First-principles data

We ran SevenNet-0 (machine-learned potential) on the (010) surface of monoclinic SiO2 [Cc, No. 9] (slab thickness = 4.4 Å) and found that its surface formation energy is 0.53 J/m^2. Measurements on SiO2 (amorphous) find a mean surface energy of 0.27 J/m² (surface enthalpy).

When the (110) surface of rock-salt CaSe [Fm-3m, No. 225] (slab thickness = 6.2 Å) is calculated with DFT-LDA, the calculated direct gap Eg,dir is 0.943 eV. Experimentally, bulk CaSe (Fm-3m) has a smallest direct gap of 4.9 eV (at an unstated temperature).

When the (001) surface of rock-salt ZrN [Fm-3m, No. 225] (slab thickness = 4.6 Å) is calculated with GGA-PBE, the E_vac − EF is 2.55 eV. As measured, ZrN (Fm-3m) has a work function of 3.9 eV.

When CdZnGa4O8 [C2/m] is calculated with GGA-PBE, the average distance from Ga to its 4 nearest neighbors is 1.972 Å.

We ran GGA-PBE on the (11-20) surface of trigonal CrMnTe2 [P-3m1, No. 164] (slab thickness = 8.4 Å) and found that its E_vac − EF is 4.32 eV.

We ran HSE06@PBE on the (100) surface of monoclinic GaNbO4 [C2/m, No. 12] (slab thickness = 6.0 Å) and found that its EA is 3.09 eV.

We ran r²SCAN on the (110) surface of orthorhombic TiSnS4 [Imma, No. 74] (slab thickness = 5.1 Å) and found that its calculated direct gap Eg,dir is 1.142 eV.

When the (11-20) surface of Ge3SSeTe [P3m1] (5.9 Å film) is calculated with GGA-PBEsol, the ionization potential (IP) is 4.67 eV.

When Li on the Zn site in orthorhombic Zn2C [Pnnm, No. 58] (on 1 of 16 sublattice sites) is calculated with r²SCAN, the density of states within about 0.4 eV of the Fermi energy is 0.134 states/eV per atom.

When Ba2ZrTiO6 [Fm-3m] is calculated with GGA-PBE, the volume is 14.2 Å³ per atom.

We ran revPBE on K5AuAsP [P63mc] and found that its effective mass of electrons is 0.27 m_0.

We ran PBE+D3 on a neutral native S interstitial in hexagonal Al2SeS [P-6m2, No. 187] (72-atom simulation cell, with respect to the elemental phases) (remark: doubtful: it includes the strain energy of another functional's geometry) and found that its defect formation energy is -0.98 eV.